DFT results

PBE+D3(BJ) predicts that farringtonite (Mg$_{3}$P$_{2}$O$_{8}$) has a volume of 12.3 Å³/atom. When Mg3P2O8 (P21/c) is measured, the volume is 12.18 Å³/atom (diffraction).
PBE+U gives Rb4NiSi2O7 [P-1] a net magnetic moment of 0.14 μB/atom.
PET-OMAD-S (machine-learned potential) gives trigonal TiMoSeS [P3m1] (+1.5% uniaxial deformation along [11$\bar{2}$0]) an energy relative to the unstrained cell of 1.802 meV/atom and a uniaxial stress, positive in tension of 2.566 GPa.
PET-OMat-S (machine-learned potential) predicts that Ga5N2Sb3 [Imm2] (at 3 GPa) has a volume of 18.7 Å³/atom.
r2SCAN+SOC predicts that monoclinic ordered SnS$_{0.5}$Te$_{0.5}$ [Pm] (lattice fixed to that of Ge$_{2}$STe) has a density of states within about 0.2 eV of the Fermi level of 0.162 states/eV per atom.
PET-OMat-S (machine-learned potential) predicts that tetragonal ordered Sn$_{0.1}$Si$_{0.4}$Ge$_{0.5}$ [I$\bar{4}$] has a lowest optical phonon at the zone centre (negative if imaginary) of 92.63 cm⁻¹.
PET-OMAD-S (machine-learned potential) predicts that tetragonal Mg$_{2}$SiO$_{4}$ [I4/mmm] (at 2.5 GPa) has a volume of 9.1 Å³/atom. When Mg2SiO4 (Pnma) at ambient pressure is measured, the volume is 10.37 Å³/atom (295 K, diffraction).
DFT (PBEsol) gives rhombohedral ZrNb$_{4}$C$_{2}$N$_{3}$ [R3m] (biaxial ε$_{∥}$ = +0.8%, (0001) plane) a strain normal to the (0001) plane of -0.760 %.
DFT (PBE) predicts that tetragonal YCoGa$_{5}$ [P4/mmm] has a volume of 17.5 Å³/atom.
DFT (PBE) predicts that tetragonal ordered In$_{0.25}$Ga$_{0.25}$Al$_{0.5}$Sb [P$\bar{4}$m2] has a formation energy of -0.15 eV/atom.
DFT (r2SCAN) gives hexagonal Mg$_{2}$Ni (biaxial ε$_{∥}$ = +0.5%, (11$\bar{2}$0) plane) a density of states within about 0.4 eV of the Fermi level of 0.476 states/eV per atom.
GFN1-xTB (tight binding) gives rhombohedral Pb$_{6}$ZnSe$_{7}$ [R$\bar{3}$m] a bulk modulus of 71 GPa.